Calculated properties

Compound	Space group	System	Functional	Remark	Result	expt.
MoNb2Ta4	Cmmm	-	hybrid DFT (HSE06)	-	calculated bandgap 0.00 eV	-
N	C2/c	at 4 GPa	PBEsol+D3(BJ)	-	minimum optical phonon frequency ω_min at the Γ point (imaginary modes negative) 100.9 cm⁻¹	-
Sc2HfNbGe2	P-4m2	-	hybrid DFT (HSE06)	-	C33 233.2 GPa; C44 67.85 GPa; isotropic Poisson ratio (VRH) 0.269; longitudinal sound velocity v_l (polycrystalline) 5.243 km/s; polycrystalline shear wave velocity 2.948 km/s; Debye temperature (elastic) 361.1 K	-
AsLaOZn	R-3m	-	DFT (r2SCAN)	-	calculated bandgap 1.36 eV	AsLaOZn (tetragonal ZrCuSiAs-type, P4/nmm): band gap = 1.5 eV (quoted from earlier work)
Na2NiO4Zn	P2/m	+2.4% uniaxial strain along [100]	PET-MAD-S 1.6 (machine-learned potential)	without LO-TO splitting	highest optical phonon frequency at Γ 571 cm⁻¹	-
Zr3CuGa5	P-62m	-	DFT (r2SCAN)	-	intrinsic resistivity at 300 K 115.3 μΩ-cm	-
BiLuO8V2	I-4	-	hybrid DFT (HSE06)	-	enthalpy of formation -2.50 eV atom⁻¹	-
IrPt2Ni	Pmmm	-	PBEsol+SOC	-	mean density of states in a window of roughly ±0.2 eV centred on E_F 1.540 states/eV per atom; highest spin magnetic moment among all atomic sites 0.070 μ_B; largest absolute orbital contribution to an atom's magnetic moment 0.004 μ_B	-
LiNa2Sb	F-43m	-	DFT (r2SCAN)	-	m_e* 0.28 m₀	-
NaCaAlH6	F-43m	-	PET-OMAD-S+D3(BJ) (machine-learned potential)	without LO-TO splitting	highest optical phonon frequency at Γ 1686 cm⁻¹	-
ScMoFe4	F-43m	-	OFR2	doubtful	mean density of states in a window of roughly ±0.2 eV centred on E_F 1.168 states/eV per atom; spin polarisation near the Fermi level 15.18 %; highest spin magnetic moment among all atomic sites 1.783 μ_B	-
Ca2O5RbTa	Immm	-	PET-OMat-S (machine-learned potential)	-	mean atomic volume 15.0 A^3/atom	-
LaSbO4	I41/a	-	SevenNet-l3i5 (machine-learned potential)	-	mean atomic volume 14.6 A^3/atom	-
Ba2CF2N2	P-3m1	-	DFT (r2SCAN)	-	mean atomic volume 20.1 A^3/atom	-
2-MnP4	P-1	-	SevenNet-l3i5 (machine-learned potential)	-	enthalpy of formation -0.40 eV atom⁻¹	-
Be2N3P	Cmc21	at 10 GPa	DFT-PBEsol	-	static dielectric constant κ 8.5	-
Ta2HfVN4	P4mm	-	hybrid DFT (HSE06)	-	calculated bandgap 0.00 eV	-
Cu2LiNi	P4/mmm	-	PBEsol+DMFT	-	calculated bandgap 0.00 eV	-
C3Hf2Mo2N	Pmmm	-	DFT-PBEsol	-	enthalpy of formation -0.65 eV atom⁻¹	-
Au5Ru	Cmmm	-	DFT-PBEsol	-	longitudinal sound velocity v_l (polycrystalline) 3.474 km/s; polycrystalline shear wave velocity 1.329 km/s; Debye temperature (elastic) 176.6 K	-
GeO2	Ibam	at 6 GPa	PET-MAD-S 1.6+D3(BJ) (machine-learned potential)	-	mean atomic volume 11.7 A^3/atom	GeO2 (P42/mnm) at ambient pressure: volume = 9.20 Å³/atom (diffraction)
AuCaGe2Ni	I-4m2	-	DFT-PBEsol	-	enthalpy of formation -0.47 eV atom⁻¹	-
BNiScZn2	P4/mmm	-	DFT-PBEsol	-	C33 263.5 GPa; C44 37.27 GPa; isotropic Poisson ratio (VRH) 0.382; longitudinal sound velocity v_l (polycrystalline) 5.287 km/s; polycrystalline shear wave velocity 2.312 km/s; Debye temperature (elastic) 329.3 K	-
CaLa2Zn	P4mm	-	hybrid DFT (HSE06)	-	calculated bandgap 0.00 eV	-
Al2CuLiTe4	I-4	-	DFT-PBEsol	-	static dielectric constant κ 9.9	-
Mg2AlBiO6	R3	-	r2SCAN0	-	calculated smallest direct gap 4.157 eV	-
LiSbSr	P-6m2	-	HISS+SOC	-	calculated smallest direct gap 1.689 eV; hole effective mass m_h* harmonically averaged over directions 0.361 m₀; polycrystalline shear modulus in the Voigt-Reuss-Hill approximation 24.53 GPa; Young's modulus E in the Hill approximation 59.41 GPa; C11 82.38 GPa; C12 19.22 GPa	-
beta-C2H2O4	-	at 2 GPa	r2SCAN+D3(BJ)	-	minimum optical phonon frequency ω_min at the Γ point (imaginary modes negative) 96.32 cm⁻¹	-
RbKBaSrI6	R3	-	HSE06+BSE	-	index of refraction at 589 nm (excitons included) 1.993	-
GeHf2	I4/mcm	-	DFT-PBEsol	-	enthalpy of formation -0.72 eV atom⁻¹	-
AlSb4Y3	R3m	-	DFT (r2SCAN)	-	mean atomic volume 38.5 A^3/atom	-
AsTi6	P-31m	-	DFT (r2SCAN)	-	minimum optical phonon frequency ω_min at the Γ point (imaginary modes negative) 26.08 cm⁻¹	-